Simulation summary

| Compound | Theory | Atomic volume [Å3/atom] | observed |
|---|---|---|---|
| body-centered cubic Li | DFT (LDA) | 18.5 | volume 21.61 Å³/atom (293 K, diffraction) |
| hexagonal TaB2 | DFT-PBEsol | 9.0 | volume 8.81 Å³/atom (diffraction) |
| diamond cubic Si | PET-MAD-S 1.6 (machine-learned potential) | 20.2 | volume 20.02 Å³/atom (298 K, diffraction) |
| alpha-LiGaO2 | DFT-PBEsol | 8.9 | LiGaO2 (Pna21): volume 10.75 Å³/atom (diffraction) |